Computed values

Ta3Ru (space group P4/mmm) (spin-orbit: if heavy) was studied in the Boltzmann equation for a metal (on r2SCAN's electron-phonon coupling, with PBEsol's spin-orbit correction), where its phonon-limited resistivity at 300 K in r2SCAN, with any correction for spin-orbit coupling equals 9.07 μΩ cm, its phonon-limited resistivity at 300 K along the best direction in r2SCAN, with any correction for spin-orbit coupling equals 7.82 μΩ cm, its ratio of the highest to the lowest resistivity by direction in r2SCAN, with any correction for spin-orbit coupling equals 1.71, its mean free path of electrons at 300 K in r2SCAN, with any correction for spin-orbit coupling equals 16.1 nm, its Drude lifetime of the electrons at 300 K in r2SCAN, with any correction for spin-orbit coupling equals 20.1 fs and its resistivity at 300 K of a square wire 8 nm wide in r2SCAN, with any correction for spin-orbit coupling equals 26.2 μΩ cm. PbBi (space group P63/mmc) was studied in r2SCAN, where its calculated band gap equals 0.0 eV. Within r2SCAN, CuAl3Sb2Te2 (space group P-4m2) is found to have a volume of 28 Å³ per atom. Within HSE06+D3, 2H-CrS2 is found to have a volume of 16 Å³ per atom. Within r2SCAN+D4, W2Si3As3SeS3 (space group P-6) is found to have a bulk modulus of 41 GPa. ordered Na0.5Li0.5Si (space group C2/c) was studied in r2SCAN, where its volume equals 22 Å³ per atom. Within r2SCAN, CsZn2SnP3 (space group P42/mmc) is found to have a bulk modulus of 54 GPa. HgIn4P4S (space group R3m) was studied in strained cells' stresses (r2SCAN+rVV10), where its longitudinal modulus, as AMSET was given it equals 108 GPa. Within r2SCAN, Li5CoN4 (space group P4/m) is found to have a formation energy of -0.3 eV per atom. the WReSi2(11-24) surface (space group P-6m2) was studied in r2SCAN, where its work function equals 4.8 eV. Y3Pd7Au2 (space group P4/mmm) (spin-orbit: if heavy) was studied in the Boltzmann equation for a metal (r2SCAN, scaled by Ziman's formula, with PBEsol's spin-orbit correction), where its phonon-limited resistivity at 77 K by Ziman's formula in r2SCAN, with any correction for spin-orbit coupling equals 1.74 μΩ cm. Ba3Sb2As2 (space group Fdd2) was studied in HSE06, where its calculated least direct gap equals 1.09 eV. Ta(BO3)(TeO3) (space group P31c) was studied in r2SCAN+rVV10, where its net magnetic moment equals 0.0 μB per atom. Within HSE06+D3, SnS (space group Ama2) is found to have a calculated least direct gap of 1.01 eV, a density of 5.52 g/cm³ and an energy above competing phases of 17 meV/atom. As measured, SnS (Pnma) has a density of 5.08 g/cm³ (288 to 298 K). As measured, SnS (orthorhombic puckered-layer (Pmcn), Pnma) has a smallest direct gap of 1.28 eV (300 K, polarized reflection/transmission). Within r2SCAN, the SnO(211) surface (space group P213) is found to have a surface energy of 0.4 J/m². Within Meep, on r2SCAN with the gap of HSE06, MgZn4Se5 (space group P3m1) is found to have an efficiency of a flat lens's zone at 633 nm of 58 %.